DFT results

Within HSE06 hybrid DFT, PdPtS2 (P42/m) is found to have a largest principal value of the lattice thermal conductivity tensor at 300 K (HSE06, phonon BTE) of 32.22 W/m-K. Within HSE06 hybrid DFT, Mg2SeS (I-42d) (temperature: 300) is found to have a largest principal value of the lattice thermal conductivity tensor at 300 K (HSE06, phonon BTE) of 13.90 W/m-K, an isotropic average of κ_l at 300 K in the absence of isotopic disorder (HSE06 Boltzmann transport calculation) of 14.51 W/m-K, a proportion of heat-carrying phonon scattering due to 4-phonon interactions at 300 K (Peierls-Boltzmann equation, HSE06 hybrid functional) of 8.6 %, a HSE06 BTE mean free path Λ_50 at 50% thermal conductivity accumulation at 300 K of 101.3 nm, a lattice thermal conductivity along the a axis at 300 K from the Boltzmann transport equation with HSE06 of 13.90 W/m-K and a HSE06-BTE κ_l ∥ b at 300 K of 13.90 W/m-K. Within HSE06 hybrid DFT, rhenium aluminum silicide (ReAl2Si) (P42/mnm) (temperature: 300) is found to have a largest principal value of the lattice thermal conductivity tensor at 300 K (HSE06, phonon BTE) of 15.41 W/m-K, an isotropic average of κ_l at 300 K in the absence of isotopic disorder (HSE06 Boltzmann transport calculation) of 14.49 W/m-K, a proportion of heat-carrying phonon scattering due to 4-phonon interactions at 300 K (Peierls-Boltzmann equation, HSE06 hybrid functional) of 3.3 %, a HSE06 BTE mean free path Λ_50 at 50% thermal conductivity accumulation at 300 K of 91.9 nm, a lattice thermal conductivity along the a axis at 300 K from the Boltzmann transport equation with HSE06 of 15.41 W/m-K and a HSE06-BTE κ_l ∥ b at 300 K of 15.41 W/m-K. cesium hafnium oxide (Cs2HfO3) (Cmcm) (temperature: 300) was studied in HSE06 hybrid DFT, where its largest principal value of the lattice thermal conductivity tensor at 300 K (HSE06, phonon BTE) equals 2.18 W/m-K, its isotropic average of κ_l at 300 K in the absence of isotopic disorder (HSE06 Boltzmann transport calculation) equals 1.16 W/m-K, its proportion of heat-carrying phonon scattering due to 4-phonon interactions at 300 K (Peierls-Boltzmann equation, HSE06 hybrid functional) equals 32.0 %, its HSE06 BTE mean free path Λ_50 at 50% thermal conductivity accumulation at 300 K equals 2.5 nm, its lattice thermal conductivity along the a axis at 300 K from the Boltzmann transport equation with HSE06 equals 0.54 W/m-K and its HSE06-BTE κ_l ∥ b at 300 K equals 0.74 W/m-K. Within HSE06 hybrid DFT, aluminum oxide (R3m) (temperature: 300, grain: 20) is found to have a largest principal value of the lattice thermal conductivity tensor at 300 K (HSE06, phonon BTE) of 17.39 W/m-K, an isotropic average of κ_l at 300 K in the absence of isotopic disorder (HSE06 Boltzmann transport calculation) of 16.92 W/m-K, a proportion of heat-carrying phonon scattering due to 4-phonon interactions at 300 K (Peierls-Boltzmann equation, HSE06 hybrid functional) of 5.5 %, a HSE06 BTE mean free path Λ_50 at 50% thermal conductivity accumulation at 300 K of 16.3 nm, a lattice thermal conductivity along the a axis at 300 K from the Boltzmann transport equation with HSE06 of 16.67 W/m-K and a HSE06-BTE κ_l ∥ b at 300 K of 16.67 W/m-K. Measurements on Al2O3 (corundum, R-3c) find a thermal conductivity of 0.3 W/(cm K), or 30 W/(m K) (in the basal plane, 298 K). Within HSE06 hybrid DFT, zinc-blende silicon carbide (temperature: 300) is found to have a largest principal value of the lattice thermal conductivity tensor at 300 K (HSE06, phonon BTE) of 517.82 W/m-K, an isotropic average of κ_l at 300 K in the absence of isotopic disorder (HSE06 Boltzmann transport calculation) of 615.14 W/m-K, a proportion of heat-carrying phonon scattering due to 4-phonon interactions at 300 K (Peierls-Boltzmann equation, HSE06 hybrid functional) of 1.3 %, a HSE06 BTE mean free path Λ_50 at 50% thermal conductivity accumulation at 300 K of 479.6 nm, a lattice thermal conductivity along the a axis at 300 K from the Boltzmann transport equation with HSE06 of 517.82 W/m-K and a HSE06-BTE κ_l ∥ b at 300 K of 517.82 W/m-K. Experimentally, it has a thermal conductivity of 490 W/(m K) (β (3C), single crystal, 300 K). Within HSE06 hybrid DFT, double perovskite strontium aluminum tantalate (temperature: 300) is found to have a largest principal value of the lattice thermal conductivity tensor at 300 K (HSE06, phonon BTE) of 9.11 W/m-K, an isotropic average of κ_l at 300 K in the absence of isotopic disorder (HSE06 Boltzmann transport calculation) of 9.15 W/m-K, a proportion of heat-carrying phonon scattering due to 4-phonon interactions at 300 K (Peierls-Boltzmann equation, HSE06 hybrid functional) of 15.9 %, a HSE06 BTE mean free path Λ_50 at 50% thermal conductivity accumulation at 300 K of 7.0 nm, a lattice thermal conductivity along the a axis at 300 K from the Boltzmann transport equation with HSE06 of 9.11 W/m-K and a HSE06-BTE κ_l ∥ b at 300 K of 9.11 W/m-K. Within HSE06 hybrid DFT, Al6Tl4K4Si6O24ClF (P23) (temperature: 300) is found to have a largest principal value of the lattice thermal conductivity tensor at 300 K (HSE06, phonon BTE) of 1.38 W/m-K, an isotropic average of κ_l at 300 K in the absence of isotopic disorder (HSE06 Boltzmann transport calculation) of 1.38 W/m-K, a proportion of heat-carrying phonon scattering due to 4-phonon interactions at 300 K (Peierls-Boltzmann equation, HSE06 hybrid functional) of 9.9 %, a HSE06 BTE mean free path Λ_50 at 50% thermal conductivity accumulation at 300 K of 5.9 nm, a lattice thermal conductivity along the a axis at 300 K from the Boltzmann transport equation with HSE06 of 1.38 W/m-K and a HSE06-BTE κ_l ∥ b at 300 K of 1.38 W/m-K. Within HSE06 hybrid DFT, ZnSb2O6 (P42/mnm) (temperature: 300) is found to have a largest principal value of the lattice thermal conductivity tensor at 300 K (HSE06, phonon BTE) of 20.11 W/m-K, an isotropic average of κ_l at 300 K in the absence of isotopic disorder (HSE06 Boltzmann transport calculation) of 20.46 W/m-K, a proportion of heat-carrying phonon scattering due to 4-phonon interactions at 300 K (Peierls-Boltzmann equation, HSE06 hybrid functional) of 5.4 %, a HSE06 BTE mean free path Λ_50 at 50% thermal conductivity accumulation at 300 K of 72.2 nm, a lattice thermal conductivity along the a axis at 300 K from the Boltzmann transport equation with HSE06 of 19.80 W/m-K and a HSE06-BTE κ_l ∥ b at 300 K of 19.80 W/m-K. Within HSE06 hybrid DFT, Mg2BN2Cl (P-6m2) (temperature: 300) is found to have a largest principal value of the lattice thermal conductivity tensor at 300 K (HSE06, phonon BTE) of 11.58 W/m-K, an isotropic average of κ_l at 300 K in the absence of isotopic disorder (HSE06 Boltzmann transport calculation) of 10.01 W/m-K, a proportion of heat-carrying phonon scattering due to 4-phonon interactions at 300 K (Peierls-Boltzmann equation, HSE06 hybrid functional) of 25.8 %, a HSE06 BTE mean free path Λ_50 at 50% thermal conductivity accumulation at 300 K of 10.1 nm, a lattice thermal conductivity along the a axis at 300 K from the Boltzmann transport equation with HSE06 of 11.58 W/m-K and a HSE06-BTE κ_l ∥ b at 300 K of 11.58 W/m-K. cesium copper oxide (CsCuO) (I4/mmm) (temperature: 300) was studied in HSE06 hybrid DFT, where its largest principal value of the lattice thermal conductivity tensor at 300 K (HSE06, phonon BTE) equals 0.91 W/m-K, its isotropic average of κ_l at 300 K in the absence of isotopic disorder (HSE06 Boltzmann transport calculation) equals 0.88 W/m-K, its proportion of heat-carrying phonon scattering due to 4-phonon interactions at 300 K (Peierls-Boltzmann equation, HSE06 hybrid functional) equals 15.0 %, its HSE06 BTE mean free path Λ_50 at 50% thermal conductivity accumulation at 300 K equals 9.1 nm, its lattice thermal conductivity along the a axis at 300 K from the Boltzmann transport equation with HSE06 equals 0.86 W/m-K and its HSE06-BTE κ_l ∥ b at 300 K equals 0.86 W/m-K. molybdenum trifluoride (R32) (temperature: 300) was studied in HSE06 hybrid DFT (remark: without scattering by spins), where its largest principal value of the lattice thermal conductivity tensor at 300 K (HSE06, phonon BTE) equals 5.17 W/m-K, its isotropic average of κ_l at 300 K in the absence of isotopic disorder (HSE06 Boltzmann transport calculation) equals 3.99 W/m-K, its lattice thermal conductivity along the a axis at 300 K from the Boltzmann transport equation with HSE06 equals 3.36 W/m-K, its HSE06-BTE κ_l ∥ b at 300 K equals 3.36 W/m-K and its κ_L along c at 300 K (HSE06, phonon BTE) equals 5.17 W/m-K. GaVO3 (P-1) (temperature: 300) was studied in HSE06 hybrid DFT (remark: without scattering by spins), where its largest principal value of the lattice thermal conductivity tensor at 300 K (HSE06, phonon BTE) equals 40.22 W/m-K, its isotropic average of κ_l at 300 K in the absence of isotopic disorder (HSE06 Boltzmann transport calculation) equals 26.50 W/m-K, its lattice thermal conductivity along the a axis at 300 K from the Boltzmann transport equation with HSE06 equals 40.20 W/m-K, its HSE06-BTE κ_l ∥ b at 300 K equals 19.99 W/m-K and its κ_L along c at 300 K (HSE06, phonon BTE) equals 19.82 W/m-K. Rh2WO6 (P-31m) (temperature: 300) was studied in HSE06 hybrid DFT, where its largest principal value of the lattice thermal conductivity tensor at 300 K (HSE06, phonon BTE) equals 34.85 W/m-K, its isotropic average of κ_l at 300 K in the absence of isotopic disorder (HSE06 Boltzmann transport calculation) equals 33.16 W/m-K, its proportion of heat-carrying phonon scattering due to 4-phonon interactions at 300 K (Peierls-Boltzmann equation, HSE06 hybrid functional) equals 2.0 %, its HSE06 BTE mean free path Λ_50 at 50% thermal conductivity accumulation at 300 K equals 88.7 nm, its lattice thermal conductivity along the a axis at 300 K from the Boltzmann transport equation with HSE06 equals 34.85 W/m-K and its HSE06-BTE κ_l ∥ b at 300 K equals 34.85 W/m-K. Within HSE06 hybrid DFT, ZnAl2O4 spinel (Fd-3m) (temperature: 300) is found to have a largest principal value of the lattice thermal conductivity tensor at 300 K (HSE06, phonon BTE) of 29.38 W/m-K, an isotropic average of κ_l at 300 K in the absence of isotopic disorder (HSE06 Boltzmann transport calculation) of 30.36 W/m-K, a proportion of heat-carrying phonon scattering due to 4-phonon interactions at 300 K (Peierls-Boltzmann equation, HSE06 hybrid functional) of 2.5 %, a HSE06 BTE mean free path Λ_50 at 50% thermal conductivity accumulation at 300 K of 115.4 nm, a lattice thermal conductivity along the a axis at 300 K from the Boltzmann transport equation with HSE06 of 29.38 W/m-K and a HSE06-BTE κ_l ∥ b at 300 K of 29.38 W/m-K. Experiment gives it a thermal conductivity of 27.3 W/(m K) (ceramic, 97.0% dense, xenon flash). AlCuSi2As4 (I-4) (temperature: 300, grain: 1000) was studied in HSE06 hybrid DFT, where its largest principal value of the lattice thermal conductivity tensor at 300 K (HSE06, phonon BTE) equals 29.67 W/m-K, its isotropic average of κ_l at 300 K in the absence of isotopic disorder (HSE06 Boltzmann transport calculation) equals 29.39 W/m-K, its proportion of heat-carrying phonon scattering due to 4-phonon interactions at 300 K (Peierls-Boltzmann equation, HSE06 hybrid functional) equals 11.2 %, its HSE06 BTE mean free path Λ_50 at 50% thermal conductivity accumulation at 300 K equals 393.8 nm, its lattice thermal conductivity along the a axis at 300 K from the Boltzmann transport equation with HSE06 equals 29.67 W/m-K and its HSE06-BTE κ_l ∥ b at 300 K equals 29.67 W/m-K. Within HSE06 hybrid DFT, Al2Ga2GeO8 (C2/m) (temperature: 300) is found to have a largest principal value of the lattice thermal conductivity tensor at 300 K (HSE06, phonon BTE) of 34.31 W/m-K, an isotropic average of κ_l at 300 K in the absence of isotopic disorder (HSE06 Boltzmann transport calculation) of 22.29 W/m-K, a proportion of heat-carrying phonon scattering due to 4-phonon interactions at 300 K (Peierls-Boltzmann equation, HSE06 hybrid functional) of 2.8 %, a HSE06 BTE mean free path Λ_50 at 50% thermal conductivity accumulation at 300 K of 74.7 nm, a lattice thermal conductivity along the a axis at 300 K from the Boltzmann transport equation with HSE06 of 13.25 W/m-K and a HSE06-BTE κ_l ∥ b at 300 K of 34.31 W/m-K. Within HSE06 hybrid DFT, AlTaO4 (I41md) (temperature: 300) is found to have a largest principal value of the lattice thermal conductivity tensor at 300 K (HSE06, phonon BTE) of 10.64 W/m-K, an isotropic average of κ_l at 300 K in the absence of isotopic disorder (HSE06 Boltzmann transport calculation) of 10.54 W/m-K, a proportion of heat-carrying phonon scattering due to 4-phonon interactions at 300 K (Peierls-Boltzmann equation, HSE06 hybrid functional) of 6.8 %, a HSE06 BTE mean free path Λ_50 at 50% thermal conductivity accumulation at 300 K of 37.9 nm, a lattice thermal conductivity along the a axis at 300 K from the Boltzmann transport equation with HSE06 of 10.64 W/m-K and a HSE06-BTE κ_l ∥ b at 300 K of 10.64 W/m-K. Experiment gives AlTaO4 (C2/m) a thermal conductivity of 3.9 W/(m K) (polycrystal, 94.5% dense, 298 K, laser flash with DSC heat capacity). gallium aluminum fluoride (GaAlF6) (R-3) (temperature: 300) was studied in HSE06 hybrid DFT, where its largest principal value of the lattice thermal conductivity tensor at 300 K (HSE06, phonon BTE) equals 10.09 W/m-K, its isotropic average of κ_l at 300 K in the absence of isotopic disorder (HSE06 Boltzmann transport calculation) equals 8.59 W/m-K, its proportion of heat-carrying phonon scattering due to 4-phonon interactions at 300 K (Peierls-Boltzmann equation, HSE06 hybrid functional) equals 9.6 %, its HSE06 BTE mean free path Λ_50 at 50% thermal conductivity accumulation at 300 K equals 9.3 nm, its lattice thermal conductivity along the a axis at 300 K from the Boltzmann transport equation with HSE06 equals 7.82 W/m-K and its HSE06-BTE κ_l ∥ b at 300 K equals 7.82 W/m-K. beryllium platinum sulfide (BePt4S5) (I-4m2) (temperature: 300) was studied in HSE06 hybrid DFT, where its largest principal value of the lattice thermal conductivity tensor at 300 K (HSE06, phonon BTE) equals 72.58 W/m-K, its isotropic average of κ_l at 300 K in the absence of isotopic disorder (HSE06 Boltzmann transport calculation) equals 60.40 W/m-K, its proportion of heat-carrying phonon scattering due to 4-phonon interactions at 300 K (Peierls-Boltzmann equation, HSE06 hybrid functional) equals 7.0 %, its HSE06 BTE mean free path Λ_50 at 50% thermal conductivity accumulation at 300 K equals 191.4 nm, its lattice thermal conductivity along the a axis at 300 K from the Boltzmann transport equation with HSE06 equals 72.58 W/m-K and its HSE06-BTE κ_l ∥ b at 300 K equals 72.58 W/m-K. Within HSE06+D3, 1T-tin(IV) selenide (temperature: 300) is found to have a largest principal value of the lattice thermal conductivity tensor at 300 K (HSE06, phonon BTE) of 9.55 W/m-K, an isotropic average of κ_l at 300 K in the absence of isotopic disorder (HSE06 Boltzmann transport calculation) of 7.20 W/m-K, a proportion of heat-carrying phonon scattering due to 4-phonon interactions at 300 K (Peierls-Boltzmann equation, HSE06 hybrid functional) of 4.5 %, a HSE06 BTE mean free path Λ_50 at 50% thermal conductivity accumulation at 300 K of 30.0 nm, a lattice thermal conductivity along the a axis at 300 K from the Boltzmann transport equation with HSE06 of 9.55 W/m-K and a HSE06-BTE κ_l ∥ b at 300 K of 9.55 W/m-K. In the lab, it shows a thermal conductivity of 6.9 W/(m K) (single crystal, in the basal plane, 300 K, laser flash). Within HSE06 hybrid DFT, Si5As2 (C2/m) (temperature: 300) is found to have a largest principal value of the lattice thermal conductivity tensor at 300 K (HSE06, phonon BTE) of 58.02 W/m-K, an isotropic average of κ_l at 300 K in the absence of isotopic disorder (HSE06 Boltzmann transport calculation) of 33.56 W/m-K, a proportion of heat-carrying phonon scattering due to 4-phonon interactions at 300 K (Peierls-Boltzmann equation, HSE06 hybrid functional) of 6.0 %, a HSE06 BTE mean free path Λ_50 at 50% thermal conductivity accumulation at 300 K of 263.0 nm, a lattice thermal conductivity along the a axis at 300 K from the Boltzmann transport equation with HSE06 of 23.02 W/m-K and a HSE06-BTE κ_l ∥ b at 300 K of 58.02 W/m-K. Within HSE06 hybrid DFT, Cr2S3 (R-3c) (temperature: 300) (remark: without scattering by spins) is found to have a largest principal value of the lattice thermal conductivity tensor at 300 K (HSE06, phonon BTE) of 33.20 W/m-K, an isotropic average of κ_l at 300 K in the absence of isotopic disorder (HSE06 Boltzmann transport calculation) of 28.69 W/m-K, a lattice thermal conductivity along the a axis at 300 K from the Boltzmann transport equation with HSE06 of 25.26 W/m-K, a HSE06-BTE κ_l ∥ b at 300 K of 25.26 W/m-K and a κ_L along c at 300 K (HSE06, phonon BTE) of 33.20 W/m-K. In the lab, Cr2S3 (phase not stated) shows a thermal conductivity of 2.43 W/(m K). delafossite cuprous aluminate (R-3m) (temperature: 300) was studied in HSE06 hybrid DFT, where its largest principal value of the lattice thermal conductivity tensor at 300 K (HSE06, phonon BTE) equals 76.34 W/m-K, its isotropic average of κ_l at 300 K in the absence of isotopic disorder (HSE06 Boltzmann transport calculation) equals 61.78 W/m-K, its proportion of heat-carrying phonon scattering due to 4-phonon interactions at 300 K (Peierls-Boltzmann equation, HSE06 hybrid functional) equals 9.0 %, its HSE06 BTE mean free path Λ_50 at 50% thermal conductivity accumulation at 300 K equals 87.1 nm, its lattice thermal conductivity along the a axis at 300 K from the Boltzmann transport equation with HSE06 equals 52.94 W/m-K and its HSE06-BTE κ_l ∥ b at 300 K equals 52.94 W/m-K. Experimentally, CuAlO2 (R-3m) has a thermal conductivity of 3.5 W/(m K) (delafossite, 298 K).